First-principles data

crystal	space group	system	measured	functional	remark	result
Al4NP2As	R3m	-	-	MACE-MPA-0 (machine-learned potential)	-	shear modulus (Hill average) 35.12 GPa; Young's modulus (Hill average) 93.90 GPa; elastic constant C11 134.6 GPa; elastic constant C12 73.18 GPa; elastic constant C13 63.64 GPa; elastic constant C33 204.0 GPa
AlB2-type TiB2	P6/mmm	-	-	DFT (LDA)	-	density of states within about 0.2 eV of the Fermi level 0.142 states/eV per atom
monoclinic MgCd5O6	No. 8	-	-	MACE-MPA-0 (machine-learned potential)	-	volume 16.1 Å³ per atom
trigonal Ti4WCN4	No. 156	-	-	DFT (LDA)	doubtful	volume 9.6 Å³ per atom
bcc Cr	-	-	bulk modulus = 160 GPa (298 K)	DFT (LDA)	-	bulk modulus 305 GPa
MnAs	P63/mmc	on the lattice of MnSb	unstrained MnAs (NiAs type, P63/mmc): ordered moment = 3.4 μB (for Mn)	rSCAN	-	density of states within about 0.2 eV of the Fermi level 0.314 states/eV per atom; mean Fermi velocity 6.225 10⁵ m/s; spin polarisation near the Fermi level 52.50 %; largest spin moment on one atom 4.152 μB
rhombohedral InAlO3	No. 148	-	-	DFT-r2SCAN	-	volume 10.5 Å³ per atom
3R-CuAlO2	-	+1.2% biaxial strain in the (0001) plane	unstrained CuAlO2 (R-3m): volume = 10.04 Å³/atom (diffraction)	DFT (LDA)	-	volume 9.8 Å³ per atom
trigonal Cu2ZnSnO4	No. 164	-	-	MACE-MPA-0 (machine-learned potential)	-	elastic constant C44 17.07 GPa
orthorhombic Mg3PAs	No. 67	-1% biaxial strain in the (100) plane	-	DFT-PBE	-	longest distance from As to its first shell of neighbours 2.689 Å; strain normal to the (100) plane 0.577 %
orthorhombic Hf2WVO8	No. 65	-	-	DFT-r2SCAN	-	volume 11.9 Å³ per atom
monoclinic ordered Ta0.4Nb0.6N	No. 12	-	-	DFT-PBEsol	-	formation energy -1.17 eV per atom